First-principles data

BEEF-vdW run on Ba3Zn2O5 (Immm) (remark: doubtful: it includes the strain energy of another functional's geometry) finished: energy of formation = -2.10 eV per atom
r2SCAN run on RuAl2 (I4/mmm), +1% uniaxial strain along [110] finished: mean transverse strain = -0.217 %
PBEsol run on ZnHfO3 (R-3) finished: mean electron mass = 0.39 electron masses
LDA run on Y2Sc2BiSe3 (Cmmm) finished: density of states within about 0.2 eV of the Fermi level = 0.512 states/eV per atom
r2SCAN run on AgPd4Sn (F-43m) finished: volume = 17.2 Å³ per atom
HSE06+D3 run on thiourea (CH4N2S) (Pnma), +2.4% uniaxial strain along [001] finished: volume = 11.0 Å³ per atom [experiment: unstrained CH4N2S (Pnma): volume 11.27 Å³/atom (diffraction)]
PET-OMAD-S (machine-learned potential) run on In5As3S3 (Pmm2) finished: energy of formation = -0.33 eV per atom
PBEsol run on Co3Ni (P-6m2), +1% biaxial strain in the (0001) plane finished: volume = 10.6 Å³ per atom
HSE06 run on TlInSn2Bi2 (P1) (remark: doubtful: it includes the strain energy of another functional's geometry) finished: energy of formation = 0.11 eV per atom
PBEsol run on ScTaZn4 (P6_3mc) finished: volume = 15.2 Å³ per atom
r2SCAN run on In2Ga2PSb3 (P3m1), -2.4% biaxial strain in the (0001) plane, other dimensions held finished: energy relative to the unstrained cell = 13.84 meV/atom, mean in-plane stress, positive in tension = -3.216 GPa
HSE12 run on HfNbTaTiC4 (P-1) finished: calculated band gap = 0.00 eV
r2SCAN+D3(BJ) run on C6H18SSi2 (C2/c), at 2 GPa finished: volume = 8.4 Å³ per atom [experiment: C6H18SSi2 (C2/c) at ambient pressure: volume 10.43 Å³/atom (100 K, diffraction)]
r2SCAN run on SnPb2Si13 (P-42m), +2.4% biaxial strain in the (001) plane, other dimensions held finished: energy relative to the unstrained cell = 14.12 meV/atom, mean in-plane stress, positive in tension = 3.887 GPa
r2SCAN run on Mg3TaO4 (Cmmm) finished: volume = 9.8 Å³ per atom
PBEsol run on hexagonal close-packed Al, -1.6% uniaxial strain along [0001] (remark: doubtful: the k-mesh, or the interpolation on it, may be too coarse) finished: volume = 16.1 Å³ per atom [experiment: unstrained Al (Fm-3m): volume 16.41 Å³/atom (diffraction)]